Ba4Hg5O8I2 in C2/m, monoclinic / HSE / calculated band-gap energy 2.87 eV
LiSrAlAs2 in Pmc21, orthorhombic / r²SCAN / calculated band-gap energy 1.06 eV
Ag2PdCl6 in P-31m, trigonal / HSE / calculated band-gap energy 1.70 eV
Cs2LiTlF6 in Fm-3m, cubic / HSE / calculated band-gap energy 5.53 eV
RbTi2OTe2 in P4/mmm / r2SCAN+rVV10 / calculated band-gap energy 0.00 eV
Li2TiTeO6 in R3, rhombohedral / r2SCANh / calculated band-gap energy 3.91 eV [measured: Li2TiTeO6 (Pnn2): band gap 3.67 eV]
Cs3BaMg2Bi3 in Pmmn, orthorhombic / HSE / calculated band-gap energy 1.06 eV
KFeSi2O6 in P1, triclinic / r2SCAN+U / calculated band-gap energy 3.63 eV